1. TlSb(PO4)2 in P-3: r2SCAN+rVV10 volume 14 Å³/atom
2. Al₄CdP₄Se in R3m, No. 160: r2SCAN+rVV10 volume 22 Å³/atom
3. Heusler SnMnPd₂: r²SCAN volume 16 Å³/atom [experimental value: volume = 16.25 Å³/atom (diffraction)]
4. YTi2N3 in Immm: r²SCAN volume 11 Å³/atom
5. GaMg₂PN₄ in Pmn2₁, No. 31: r²SCAN volume 11 Å³/atom
6. α-Sn2P2O7 in P21/c: HSE volume 16 Å³/atom [experimental value: Sn2P2O7 (P-1): volume = 15.19 Å³/atom (293 K, diffraction)]
7. MgSb₄Se₇ in P-3m1, No. 164: r2SCAN+rVV10 volume 26 Å³/atom
8. BaKPS₄ in Pnma, No. 62: r²SCAN volume 28 Å³/atom [experimental value: volume = 28.05 Å³/atom (diffraction)]